DFT results

Q: What does HISS give for InPS4 (space group I-4) (on the r2SCAN structure)?
A: The theoretical lowest direct bandgap is 4.15 eV.
As measured, it has a band gap of 3.44 eV.

Q: What does BEEF-vdW give for MnRu2Ge (space group Fm-3m)?
A: The spin moment of manganese is 3.13 Bohr magnetons.
Experimentally, it has an ordered moment of 3.8 μB (for Mn, neutron diffraction).

Q: What does PBE+U give for NiHoSb (space group F-43m)?
A: The lattice parameter a is 6.353 Å.
In experiments on it, a = 6.29 Å (diffraction).

Task: estimate the revTPSS result for geikielite (MgTiO3) (space group R-3).
Answer: bulk modulus 171 GPa
Measurements on it find a bulk modulus of 161 GPa (single crystal, high-pressure single-crystal X-ray diffraction).

Q: What does OFR2 give for 211 MAX phase AlTa2C?
A: The elastic stiffness c33 is 344 GPa, the elastic stiffness c44 is 159 GPa and the elastic stiffness c66 is 110 GPa.

Q: What does HSEsol give for body-centered cubic Nb?
A: The magnetic moment per atom is 0.00 μB per atom.

Q: What does HSE06+D3 give for Ba3MgSb2O9 (space group P63/mmc)?
A: The E_form is -2.49 eV/atom.

Q: What does r2SCAN+D4 give for ottemannite Sn2S3 (space group Pnma)?
A: The lattice parameter a is 9.013 Å, the unit-cell parameter b is 3.764 Å and the lattice constant c is 14.313 Å.
Measurements on it find a = 8.878, b = 3.751, c = 14.02 Å (diffraction, on the paper's own axes).